Task: estimate the PET-OMat-S (machine-learned potential) result for AgAl5Co2Ni2 [Amm2].
Answer: B0 148 GPa

Task: estimate the PET-OMAD-S (machine-learned potential) result for Ag2Cu3PdSn6 [P3m1] (-1% uniaxial strain along [0001]).
Answer: volume 19.8 Å3/atom

Q: What does DFT (PBEsol) give for Co5Ir [P4/mmm]?
A: The net spin moment is 1.28 Bohr magnetons per atom.

Task: estimate the DFT (r2SCAN) result for O2SYb2 [P-3m1] (at 3 GPa).
Answer: average electron effective mass 0.65 m_e

Q: What does PBEsol0 give for LaNbS4 [I4_1/a]?
A: The theoretical Eg is 2.78 eV.

Task: estimate the DFT (PBEsol) result for LaP2Pt2Sr [P-3m1] (+2% biaxial strain in the (0001) plane).
Answer: volume 21.6 Å3/atom

Task: estimate the hybrid DFT (HSE06) result for AlSb [Cmcm].
Answer: N(E) within ~0.2 eV of EF 0.326 states/eV per atom and Fermi velocity averaged over the Fermi surface 8.354 10⁵ m/s

Task: estimate the DFT (PBEsol) result for As2TiV [Pmc2_1] (on the lattice of VCrAs2).
Answer: N(E) within ~0.2 eV of EF 0.673 states/eV per atom, isotropic shear modulus μ (Hill approximation) 110.6 GPa, VRH-averaged elastic modulus E 282.3 GPa, νH 0.276, polycrystalline longitudinal sound velocity 6.998 km s⁻¹ and S-wave velocity of the polycrystalline material 3.893 km s⁻¹

Task: estimate the HSE06+D3 result for S4Se4SiSn3 [P2/m] (+1.5% biaxial strain in the (100) plane).
Answer: theoretical Eg 1.51 eV

Task: estimate the DFT (r2SCAN) result for Al2GeS4 [C2/m].
Answer: hole effective mass (harmonic mean over directions) 0.252 m_e

Task: estimate the DFT (r2SCAN) result for CoNi2 [C2/m] (-1% uniaxial strain along [010]).
Answer: theoretical Eg 0.00 eV

Task: estimate the DFT (r2SCAN) result for Mg2MnS6Sc2 [C2/m].
Answer: largest single-site spin moment (m_max) 4.411 Bohr magnetons

Q: What does GFN1-xTB (tight binding) give for Pd6Se [R-3m] (-1% uniaxial strain along [1-100])?
A: The volume is 15.7 Å3/atom.

Q: What does r2SCAN+rVV10 give for GeRh8 [I4/mmm]?
A: The N(E) within ~0.2 eV of EF is 1.435 states/eV per atom.

Q: What does SevenNet-0 (machine-learned potential) give for BaNa4Y4 [I4/mmm]?
A: The volume is 35.5 Å3/atom.

Task: estimate the revPBE0 result for Al3As4Ga2Sb [Imm2].
Answer: theoretical Eg 2.28 eV

Q: What does DFT (PBEsol) give for TaNbAl6 [Cmmm]?
A: The E_form is -0.38 eV atom⁻¹.

Q: What does PBEsol+U give for Ba5O14SrTi4 [Amm2] (at 3 GPa) (remark: doubtful)?
A: The hole effective mass (harmonic mean over directions) is 1.271 m_e.

Q: What does DFT (r2SCAN) give for AlPtZr [P-62m] (-3% uniaxial strain along [1-100])?
A: The cell parameter a is 6.668 Å, the c lattice constant is 4.061 Å, the mass per unit volume is 9.847 g/cm3, the mean nearest-neighbour distance is 2.647 Å, the shortest Al–neighbor distance in the first coordination shell is 2.560 Å and the distance from Al to its farthest first-shell neighbor is 3.194 Å.

Task: estimate the HSE06+D3 result for C7H9NO2S [P1].
Answer: volume 9.6 Å3/atom
In the lab, it shows a volume of 10.14 Å³/atom (295 K, diffraction).

Q: What does DFT (PBEsol) give for CuS2Y [P-4m2]?
A: The E_form is -1.20 eV atom⁻¹.

Task: estimate the DFT (r2SCAN) result for InAl3NSb3 [R3m].
Answer: volume 25.7 Å3/atom

Q: What does DFT (r2SCAN) give for Se4SnTe2Zn5 [Pmm2]?
A: The N(E) within ~0.4 eV of EF is 0.260 states/eV per atom.

Task: estimate the DFT (r2SCAN) result for Cs2F4Mn [I4/mmm] (remark: not the ground state).
Answer: E_form -2.98 eV atom⁻¹

Q: What does AM05 give for CaLaFe4Pb4 [P4/mmm]?
A: The net spin moment is 1.07 Bohr magnetons per atom.

Q: What does PET-OMat-S+D3(BJ) (machine-learned potential) give for ZrSn2S4Se2 [Cm] (+2.4% uniaxial strain along [010])?
A: The volume is 23.7 Å3/atom.

Q: What does r2SCAN+rVV10 give for Br2ClTi [Amm2] (+1% biaxial strain in the (100) plane)?
A: The theoretical Eg is 0.55 eV.

Task: estimate the evGW@r2SCAN result for Ge2SbScTe5 [P3m1].
Answer: theoretical Eg 0.64 eV

Q: What does hybrid DFT (HSE06) give for FeGeMn [Pmmn]?
A: The net spin moment is 1.96 Bohr magnetons per atom.

Task: estimate the DFT (PBEsol) result for SrSnS3 [Pm-3m].
Answer: volume 24.7 Å3/atom

Q: What does DFT (r2SCAN) give for CoCuAg [I4mm] (at 8 GPa)?
A: The N(E) within ~0.2 eV of EF is 0.693 states/eV per atom, the Fermi velocity averaged over the Fermi surface is 4.046 10⁵ m/s, the spin polarisation near the Fermi level is -60.89 % and the largest single-site spin moment (m_max) is 1.926 Bohr magnetons.

Task: estimate the HISS result for GeMnN2 [P6_3/mmc].
Answer: net spin moment 0.75 Bohr magnetons per atom